Computed values

## B1 magnesium sulfide
DFT-PBE results
volume: 17.8 Å³/atom
measured: volume 17.61 Å³/atom (diffraction)

## Re2TaTi in P4mm, #99
DFT-PBE results
volume: 15.9 Å³/atom

## C in Fd-3m, at 9 GPa
DFT-r2SCAN results
volume: 5.5 Å³/atom
measured: C (Fd-3m) at ambient pressure: volume 5.67 Å³/atom (diffraction)

## titanium orthosilicate in I-4m2, #119
PET-OMat-S (machine-learned potential) results
volume: 10.3 Å³/atom